{"compound": "Ti2Ru3RhAl2", "space_group": "P4/mmm", "system": "-2% biaxial strain in the (001) plane", "method": "DFT (PBE)", "density of states within about 0.2 eV of the Fermi level [states/eV per atom]": 0.335, "mean in-plane stress, positive in tension [GPa]": -8.703}
{"compound": "FePt3", "space_group": "Cmmm", "method": "LDA (VWN)", "density of states within about 0.2 eV of the Fermi level [states/eV per atom]": 1.026, "mean Fermi velocity [10⁵ m/s]": 3.718, "spin polarisation near the Fermi level [%]": -33.86, "largest spin moment on one atom [μB]": 3.068, "measured": "FePt3 (Pm-3m): ordered moment = 3.3 μB (for Fe, neutron diffraction)"}
{"compound": "olivine CoLiPO4", "system": "+1.5% [010] uniaxial strain", "method": "DFT (PBE)", "longest distance from Co to its first shell of neighbours [Å]": 2.314, "mean transverse strain [%]": -0.377}
{"compound": "InGaAl2N4", "space_group": "P-4m2", "method": "PW91", "hole mass (harmonic mean over directions) [m_e]": 0.464}
{"compound": "Li2SrTa2Se7", "space_group": "I4/mmm", "method": "DFT (PBEsol)", "volume [Å³ per atom]": 22.4}
{"compound": "rosiaite-type SrSb2O6", "method": "revPBE", "calculated band gap [eV]": 3.14, "measured": "band gap = 5.0 eV (powder, optical)"}
{"compound": "Ni2Co2RuFe", "space_group": "Pm", "system": "-1% [010] uniaxial strain", "method": "DFT (PBE)", "lattice constant a [Å]": 4.423, "lattice constant b [Å]": 2.512, "lattice constant c [Å]": 6.229, "density [g/cm³]": 9.409, "mean distance to the nearest neighbour [Å]": 2.498, "shortest distance from Fe to its first shell of neighbours [Å]": 2.512}
{"compound": "TaLuO4", "space_group": "I41/amd", "method": "DFT (PBEsol)", "formation energy [eV per atom]": -3.23}
{"compound": "Ni3CoHf2Si4", "space_group": "C222", "method": "SevenNet-0 (machine-learned potential)", "remark": "without LO-TO splitting", "highest zone-center phonon [cm⁻¹]": 504}
{"compound": "Mn2Co2N", "space_group": "Cmmm", "method": "DFT (PBEsol)", "density of states within about 0.2 eV of the Fermi level [states/eV per atom]": 0.724, "spin polarisation near the Fermi level [%]": 39.00, "largest spin moment on one atom [μB]": 2.069}
{"compound": "H12CuSiN2O6", "space_group": "P-1", "method": "vdW-DF-C09", "remark": "doubtful: it includes the strain energy of another functional's geometry", "formation energy [eV per atom]": -1.10}
{"compound": "VNa3O4", "space_group": "I-42m", "method": "DFT (PBE)", "remark": "doubtful", "hole mass (harmonic mean over directions) [m_e]": 7.029}
{"compound": "Cu2Ni2N", "space_group": "P4/mmm", "method": "r2SCAN+rVV10", "largest spin moment on one atom [μB]": 0.530}
{"compound": "InN", "space_group": "F-43m", "system": "+3% biaxial strain in the (111) plane", "method": "GFN1-xTB (tight binding)", "lowest optical phonon at the zone centre (negative if imaginary) [cm⁻¹]": 403.3}
{"compound": "AlGa2N3", "space_group": "P63mc", "method": "PBEsol+D3(BJ)", "hole mass (harmonic mean over directions) [m_e]": 0.597}
{"compound": "TiTaNb2Ru4", "space_group": "Amm2", "system": "at 4 GPa", "method": "MS2", "density of states within about 0.2 eV of the Fermi level [states/eV per atom]": 0.912}